Q: What does DFT (PBEsol) give for silicon replacing germanium (Si_Ge) in TiGeO4 (P21212) (site fraction 1/8) (remark: doubtful: the cell isn't fully relaxed)?
A: The calculated maximum gap around the Fermi energy is 2.112 eV and the calculated energy of the lowest unoccupied state relative to the highest occupied state is 2.112 eV.

Task: estimate the HSE06 hybrid DFT result for Se substituting for Br in RbBrF2 (P63/mmc) (1 in 8).
Answer: calculated maximum gap around the Fermi energy 1.963 eV, calculated energy of the lowest unoccupied state relative to the highest occupied state 0.718 eV, total magnetization of the cell 1 Bohr magnetons and maximum site-projected spin moment 0.535 Bohr magnetons

Task: estimate the HSE06 hybrid DFT result for a neutral copper interstitial (Cu_i) in Zn7S4Te3 (R3m) (42 atoms/cell) (remark: doubtful).
Answer: calculated maximum gap around the Fermi energy 1.240 eV, total magnetization of the cell 0.500 Bohr magnetons and maximum site-projected spin moment 0.060 Bohr magnetons

Task: estimate the HSE06 hybrid DFT result for AgCuZnSnSe4 (I-4) (remark: doubtful).
Answer: calculated maximum gap around the Fermi energy 0.865 eV
Experimentally, AgCuZnSnSe4 (alloy, I-4) has a band gap of 1.12 eV (film).

Task: estimate the HISS result for a neutral nitrogen vacancy (V_N) (site 3 of 4) in ZnAl4GeN6 (Cm) (36 atoms/cell).
Answer: calculated maximum gap around the Fermi energy 2.170 eV, calculated energy of the lowest unoccupied state relative to the highest occupied state 1.450 eV, total magnetization of the cell 1 Bohr magnetons and maximum site-projected spin moment 0.100 Bohr magnetons

Q: What does HSE06 hybrid DFT give for a neutral arsenic vacancy (V_As) (site 3 of 3) in Ga6AlAs7 (R3) (42 atoms/cell) (remark: doubtful)?
A: The calculated maximum gap around the Fermi energy is 0.656 eV, the total magnetization of the cell is 0.500 Bohr magnetons and the maximum site-projected spin moment is 0.071 Bohr magnetons.

Q: What does DD-r²SCANH give for Rh substituting for Ni in Ba3NiO4 (R-3c) (1 in 4) (remark: doubtful: the moment doesn't fit the electron count, so bands are partly filled on this k-mesh)?
A: The calculated maximum gap around the Fermi energy is 2.066 eV, the calculated energy of the lowest unoccupied state relative to the highest occupied state is 0.000 eV, the total magnetization of the cell is 6 Bohr magnetons and the maximum site-projected spin moment is 1.578 Bohr magnetons.

Task: estimate the HSE06 hybrid DFT result for silver gallium ditelluride (I-42d).
Answer: calculated maximum gap around the Fermi energy 1.178 eV and calculated energy of the lowest unoccupied state relative to the highest occupied state 1.178 eV
In experiments on it, the band gap is 1.36 eV.

Task: estimate the DFT (PBEsol) result for Br substituting for I (next to 6 Ca) in SrCaNI (P-6m2) (1 in 8).
Answer: calculated maximum gap around the Fermi energy 2.113 eV and calculated energy of the lowest unoccupied state relative to the highest occupied state 2.113 eV

Q: What does HSE06 hybrid DFT give for AgCrTiS4 (P2)?
A: The calculated maximum gap around the Fermi energy is 1.026 eV, the calculated energy of the lowest unoccupied state relative to the highest occupied state is 1.026 eV and the maximum site-projected spin moment is 2.936 Bohr magnetons.

Task: estimate the LC-ωPBE result for TlSe-type In0.5Ga0.5Te.
Answer: calculated maximum gap around the Fermi energy 3.726 eV and calculated energy of the lowest unoccupied state relative to the highest occupied state 3.726 eV

Task: estimate the r²SCANh result for HP2-silicon(IV) sulfide (P21/c).
Answer: calculated maximum gap around the Fermi energy 3.911 eV and calculated energy of the lowest unoccupied state relative to the highest occupied state 3.911 eV

Task: estimate the r²SCANh result for K3NiO2 (P41212).
Answer: calculated maximum gap around the Fermi energy 2.210 eV, calculated energy of the lowest unoccupied state relative to the highest occupied state 2.210 eV and maximum site-projected spin moment 0.914 Bohr magnetons

Q: What does DFT (PBEsol) give for CaSe2O5 (C2/c)?
A: The calculated maximum gap around the Fermi energy is 3.438 eV and the calculated energy of the lowest unoccupied state relative to the highest occupied state is 3.438 eV.

Task: estimate the HSE06 hybrid DFT result for Cd substituting for Pb (6-fold site) in Pb3O4 (P42/mbc) (1 in 12) (remark: doubtful: the moment doesn't fit the electron count, so bands are partly filled on this k-mesh).
Answer: calculated maximum gap around the Fermi energy 1.501 eV, calculated energy of the lowest unoccupied state relative to the highest occupied state 0.000 eV, total magnetization of the cell 1.5 Bohr magnetons and maximum site-projected spin moment 0.126 Bohr magnetons
Experimentally, undoped Pb3O4 (red lead, P42/mbc) has a band gap of 2.14 eV.

Q: What does DFT (PBEsol) give for Ag2TlAlS4 (I-4)?
A: The calculated maximum gap around the Fermi energy is 1.296 eV and the calculated energy of the lowest unoccupied state relative to the highest occupied state is 0.445 eV.

Q: What does HSE06 hybrid DFT give for NiZrF6 (R-3)?
A: The calculated maximum gap around the Fermi energy is 6.267 eV, the calculated energy of the lowest unoccupied state relative to the highest occupied state is 6.267 eV and the maximum site-projected spin moment is 1.809 Bohr magnetons.

Task: estimate the optPBE-vdW result for a nanosheet of ordered In0.25Ga0.75Se0.75S0.25.
Answer: calculated maximum gap around the Fermi energy 1.760 eV and calculated energy of the lowest unoccupied state relative to the highest occupied state 1.760 eV

Task: estimate the HSE06 hybrid DFT result for a neutral As interstitial in Sr8AuAs5 (I-4) (28-atom cell).
Answer: calculated maximum gap around the Fermi energy 1.431 eV and calculated energy of the lowest unoccupied state relative to the highest occupied state 0.000 eV

Q: What does HSE06 hybrid DFT give for yttrium replacing cadmium (Y_Cd) in stannite Cu2CdGeTe4 (site fraction 1/4) (remark: doubtful)?
A: The calculated maximum gap around the Fermi energy is 0.481 eV, the total magnetization of the cell is 0.250 Bohr magnetons and the maximum site-projected spin moment is 0.042 Bohr magnetons.

Task: estimate the DFT (PBEsol) result for a neutral hydrogen interstitial (H_i) in ordered Rb0.5K0.5PbI3 (R3) (30 atoms/cell).
Answer: calculated maximum gap around the Fermi energy 1.834 eV and calculated energy of the lowest unoccupied state relative to the highest occupied state 0.000 eV

Q: What does r2SCAN meta-GGA give for Se substituting for S in AgHS (Ama2) (1 in 8)?
A: The calculated maximum gap around the Fermi energy is 1.263 eV and the calculated energy of the lowest unoccupied state relative to the highest occupied state is 1.263 eV.

Q: What does BEEF-vdW give for antimony replacing sulfur (Sb_S) (site 5 of 5) in Sr2B2S5 (P1) (site fraction 1/20) (remark: doubtful)?
A: The calculated maximum gap around the Fermi energy is 0.953 eV.

Q: What does HSE06 hybrid DFT give for ordered Cd0.875Hg0.125S0.75Te0.25 (P3m1)?
A: The calculated maximum gap around the Fermi energy is 0.225 eV and the calculated energy of the lowest unoccupied state relative to the highest occupied state is 0.225 eV.